Calculated properties

crystal	symmetry	case	functional	remark	result	expt.
ordered GaTe₀.₅Se₀.₅	P6̄m2	under 2 GPa pressure	PBE+D3(BJ)	-	change in volume -5.641 %	-
AgIn	P6̄m2	ε_[112̄0] = +1.5%, uniaxial	PET-MAD-S 1.6 (machine-learned potential)	-	lowest optical phonon at the zone centre (negative if imaginary) 70.03 cm⁻¹	-
Fe₅Pt₂Ni₃	P2/m	-	PET-OMat-S (machine-learned potential)	-	lowest optical phonon at the zone centre (negative if imaginary) 80.43 cm⁻¹	-
MgCdZn₂O₄	P3m1	ε_[11̄00] = -3%, uniaxial	PBEsol	-	volume 12.8 Å³/atom	-
Zr3SiO8	P-43m	-	GLLB-SC	doubtful	hole mass (harmonic mean over directions) 2.888 m_e	-
PbGe3O8	Immm	-	PBEsol	-	volume 10.6 Å³/atom	-
InGaO₃	Cm	uniaxial strain ∥ [010]: +3%, transverse dimensions constant	PBEsol	-	mean distance to the nearest neighbour 1.969 Å; shortest distance from Ga to its first shell of neighbours 1.898 Å; longest distance from Ga to its first shell of neighbours 2.131 Å	-
MgGeZn₂O₄	P3m1	with the lattice vectors of MgCdZn₂O₄	LDA	-	computed smallest direct gap 1.359 eV	-
cubic PbHfO₃	Pm3̄m	under 4 GPa pressure	SevenNet-l3i5 (machine-learned potential)	-	volume 14.0 Å³/atom	PbHfO3 (Pbam) at ambient pressure: volume 14.10 Å³/atom (100 K, diffraction)
Ag₇CuNi₄Sn₄	Pm	-2% biaxial strain parallel to (010)	PBE	-	density of states within about 0.4 eV of the Fermi level 0.437 states/eV per atom; energy relative to the unstrained cell 5.461 meV/atom; mean in-plane stress, positive in tension -2.579 GPa	-
CuGaAsCl	I2₁2₁2₁	-2.4% biaxial strain parallel to (100), zero out-of-plane strain	PBE	-	mean distance to the nearest neighbour 2.385 Å; shortest distance from Ga to its first shell of neighbours 2.390 Å; longest distance from Ga to its first shell of neighbours 2.606 Å	-
CdHgZn₂S₄	P3m1	+2.4% biaxial strain parallel to (0001), zero out-of-plane strain	SevenNet-0 (machine-learned potential)	-	lowest optical phonon at the zone centre (negative if imaginary) 32.01 cm⁻¹	-
In4Ga3BN8	Pm	-	PET-OMat-S (machine-learned potential)	-	volume 13.0 Å³/atom	-
FeGa₂S₄	-	two-dimensional crystal, +2.25% equibiaxial in-plane strain	PBE	-	density of states within about 0.2 eV of the Fermi level 0.469 states/eV per atom; spin polarisation near the Fermi level -83.49 %; largest spin moment on one atom 3.424 μB	-
Sr₂HfSiO₆	Fm3̄m	-	WC	doubtful	hole mass (harmonic mean over directions) 1.146 m_e	-
ordered Ga₀.₂₅Al₀.₇₅N	C2/m	-	SevenNet-0+D3(BJ) (machine-learned potential)	-	volume 10.0 Å³/atom	-